As measured, unstrained GaS (beta polytype, hexagonal, P63/mmc) has a band gap of 2.59 eV (77 K). According to LC-ωPBE, 2H-GaS (under +4.5% shear between [11-20] and [1-100]) has a calculated energy gap of 6.93 eV.

At the DFT-PBEsol level, tetragonal Pd6NiSn (space group P4/mmm) (using the Pd6NiGa cell parameters) shows a calculated energy gap of 0.00 eV.

According to DFT-HSE06, hexagonal RbYbS2 (space group P63/mmc) (remark: doubtful: two programs disagree under PBEsol; 4f levels left out) has a calculated energy gap of 3.36 eV.

According to DFT-HSE06, Y3Fe2B2N3 (space group I4/mmm) (no spin) has a calculated energy gap of 0.00 eV.

According to r²SCANh, monoclinic Au2MgSiS3Se (space group Cm) has a calculated energy gap of 2.00 eV.

According to LDA+U, monoclinic FeOBr (space group P2/c) has a calculated energy gap of 1.37 eV.

Experimentally, AgCNS (C2/c) has a band gap of 3.4 eV (powder, nanostructure, diffuse reflectance). According to DFT-r2SCAN, orthorhombic AgCNS (space group Pnnm) (+1% (001) biaxial strain) has a calculated energy gap of 2.71 eV.

At the DFT-HSE06 level, trigonal Mn2GeI6 (space group P-31m) shows a calculated energy gap of 3.23 eV.

At the MVS level, trigonal V2PdAuS4 (space group P312) ([0001] axis strained uniaxially by +1%) shows a calculated energy gap of 0.00 eV.

When In0.75Ga0.25As (alloy, F-43m) is measured, the band gap is 0.57 eV (13 K, photoluminescence). According to DFT-r2SCAN, famatinite-type In0.75Ga0.25As has a calculated energy gap of 0.22 eV.

According to DFT-HSE06, orthorhombic Hf15Co (space group Cmmm) has a calculated energy gap of 0.00 eV.

At the evGW0@PBEsol level, monoclinic Pb5ZnSe6 (space group C2/m) ([001] axis strained uniaxially by +3%) shows a calculated energy gap of 0.76 eV.

According to DFT (LDA), monoclinic Y5Ga4 (space group C2/m) has a calculated energy gap of 0.00 eV.

At the GW (G0W0@r²SCAN) level, Ag7Zr6F31 (space group R-3) shows a calculated energy gap of 5.84 eV.

Measurements on Bi2Se2Te (alloy, R-3m) find a band gap of 0.25 eV (ARPES at 10-80 K). At the HISS+SOC level, monoclinic Bi2Se2Te (space group Pm) (remark: doubtful: the gap is so narrow that the bands may be crossed or inverted) shows a calculated energy gap of 0.08 eV.

According to r²SCAN-L, monoclinic B2SbAs (space group Cm) has a calculated energy gap of 0.74 eV.

Measurements on SnS (Pnma) find a band gap of 1.01 eV (powder, diffuse reflectance spectroscopy). At the HSE12s level, β-SnS (space group Cmcm) shows a calculated energy gap of 0.62 eV.

According to SCAN, trigonal CsHgScCl6 (space group P312) has a calculated energy gap of 3.03 eV.

At the HSE03 level, orthorhombic Au4In (space group Imma) shows a calculated energy gap of 0.00 eV.

At the SCC-DFTB+LJ (tight binding) level, triclinic C9H5N (space group P-1) (at 0.5 GPa) shows a calculated energy gap of 3.69 eV.

According to DD-r²SCANH, C14H14Cl2HgN2O (space group P-1) (at 3 GPa) has a calculated energy gap of 3.98 eV.

At the DFT-HSE06 level, orthorhombic Zr2Ru3CoSi2Ge (space group Amm2) shows a calculated energy gap of 0.00 eV.

According to HSE12s, tetragonal Mg3BN3 (space group P4/mmm) (+1.5% [001] uniaxial strain, lateral dimensions fixed) has a calculated energy gap of 1.50 eV.

According to GW (G0W0@r²SCAN), tetragonal KAlSe2 (space group I-42d) (at 6 GPa) has a calculated energy gap of 4.51 eV.

At the DFT-PBEsol level, trigonal TiRu3CN3 (space group P3m1) shows a calculated energy gap of 0.00 eV.

According to DFT-HSE06, Ni3InSnS2 (space group R-3m) (+0.75% biaxial strain in the (0001) plane) has a calculated energy gap of 0.00 eV.

At the DFT (LDA) level, Ru2NiSi2 (space group I4mm) shows a calculated energy gap of 0.00 eV.

At the MS-B86bl level, monoclinic Si7C (space group Pm) (+1% (100) biaxial strain) shows a calculated energy gap of 0.00 eV.

At the DFT-HSE06 level, trigonal Ga4Al2As3Bi3 (space group P3m1) (using the Ga4Al2As3Sb3 cell parameters) shows a calculated energy gap of 0.00 eV.

According to DFT-HSE06, tetragonal ZrPd2Cu (space group I4/mmm) has a calculated energy gap of 0.00 eV.

Measurements on unstrained HfSe2 (CdI2 type, P-3m1) find a band gap of 1.13 eV (indirect, optical absorption). According to GW (G0W0@HSE06), 1T-HfSe2 (space group P-3m1) (+2.25% shear strain between [11-20] and [1-100]) has a calculated energy gap of 1.35 eV.

According to DFT-HSE06, tetragonal Mn5Fe2Ni7 (space group P4/mmm) (+2.4% (001) biaxial strain) has a calculated energy gap of 0.00 eV.